Crystal & Space group & System & Method & Remark & Result & experiment \\
\hline
TaNb2W3 & P1 & - & DFT-PBEsol & - & volume per atom 16 Å^3/atom & - \\
ZrSi3O8 & C2/m & - & GLLB-SC & - & directionally averaged hole effective mass (harmonic mean) 1.720 m0 & - \\
AlBN2 & P3m1 & (0001) in-plane biaxial strain of -1% & GW (G0W0 from PBE) & - & theoretical electronic band gap 5.5 eV & - \\
NaLiTaNbO6 & C2 & -1.5% uniaxial strain along [001], other dimensions held & DFT-PBE & - & average nearest-neighbor distance 2.001 Å; minimum distance from Ta to its nearest neighbors 1.960 Å; longest Ta bond length in the first coordination shell 2.052 Å & - \\
HgZn3S3Se & P3m1 & - & DFT-PBEsol & - & directionally averaged hole effective mass (harmonic mean) 0.325 m0 & - \\
HfZr2N3 & Cm & - & DFT (r2SCAN) & - & minimum distance from N to its nearest neighbors 2.262 Å; longest N bond length in the first coordination shell 2.306 Å & - \\
ordered In0.5Ga0.5N & P3m1 & - & GW (G0W0 from PBE) & - & theoretical min. direct gap 0.769 eV & In0.5Ga0.5N (alloy, wurtzite, P63mc): band gap 1.75 eV (film, 295 K, optical absorption) \\
YSi2 (yttrium disilicide) & P6/mmm & (0001) in-plane biaxial strain of +1% & DFT (LDA) & - & electronic density of states near the Fermi level (within about 0.2 eV) 0.608 states/eV per atom; elastic strain energy 2.122 meV/atom; mean biaxial stress (tension positive) 1.970 GPa & - \\
Ba4GaTaO8 & C2/m & +3.6% uniaxial strain along [100] & MACE-MPA-0 (machine-learned potential) & - & volume per atom 17 Å^3/atom & - \\
AlN (aluminum nitride) & - & - & MS2 & - & CBM effective mass 0.29 m0 & - \\
Rb2N2O3Se2S & Pm & (001) in-plane biaxial strain of +0.8% & DFT-PBE & doubtful & directionally averaged hole effective mass (harmonic mean) 3.117 m0 & - \\
AuLi2AsO4 & P-42m & - & DFT-PBEsol & - & volume per atom 12 Å^3/atom & - \\
vacancy-ordered double perovskite Cs2PtCl6 & Fm-3m & - & DFT-PBEsol & without LO-TO splitting & highest optical phonon frequency at Γ 334 cm^-1 & highest zone-centre phonon 335 cm⁻¹ (powder, Raman) \\
ordered Cd0.5Zn0.5Te & R3m & (0001) in-plane biaxial strain of -2.25% & bond-order (force field) & without LO-TO splitting & highest optical phonon frequency at Γ 234 cm^-1 & - \\
Ag2S (silver sulfide) & Cmcm & relaxed from Cmcm & MACE-MPA-0+D3(BJ) (machine-learned potential) & doubtful: it relaxed to a cell whose proportions differ from the given one's by over 8% & formation energy from the elements -0.1 eV atom⁻¹ & Ag2S (P21/c): formation enthalpy -32.6 kJ/mol \\
ordered Cd0.25Zn0.75Te & P3m1 & (0001) in-plane biaxial strain of -2.4% & PBE0@PBE & - & theoretical min. direct gap 2.464 eV & - \\
ordered BiTe0.5Se0.5 & R-3m & - & optB88-vdW & doubtful & average electron speed at the Fermi level 8.553 10⁵ m/s & - \\
Hf3Mo2CrN6 & P3m1 & -2% axial strain in the [11-20] direction & SevenNet-l3i5 (machine-learned potential) & not the ground state & elastic strain energy 3.640 meV/atom; uniaxial stress (tension positive) -5.478 GPa & - \\
ordered Hf0.25Ti0.75Se2 & Cmmm & cell parameters taken from HfZr3Se8 & DFT-PBEsol & - & max. atomic spin moment ms 0.404 Bohr magnetons & - \\
CdZn3Se4 & Cm & at 12 GPa & DFT (LDA) & - & volume per atom 20 Å^3/atom & - \\
Pb2OF5 & C2/m & - & DFT-PBE & - & directionally averaged hole effective mass (harmonic mean) 1.372 m0 & - \\
monoclinic hafnium oxide & P21/c & biaxially strained by +2% in the (001) plane, cell otherwise fixed & DFT-PBE & - & average nearest-neighbor distance 2.104 Å; minimum distance from Hf to its nearest neighbors 2.071 Å; longest Hf bond length in the first coordination shell 2.329 Å & - \\
ordered Ge0.2Si0.8 & C2/m & +3% axial strain in the [010] direction & HSE06@PBE & - & theoretical min. direct gap 1.408 eV & - \\
Hg7S4Se3 & R3m & - & DFT-PBEsol & - & theoretical density 7.774 g/cm^3; average nearest-neighbor distance 2.580 Å; lattice parameter a 4.239 Å; length of lattice vector c 72.86 Å; average nearest-neighbor distance at the 4-coordinate Hg site 2.599 Å & - \\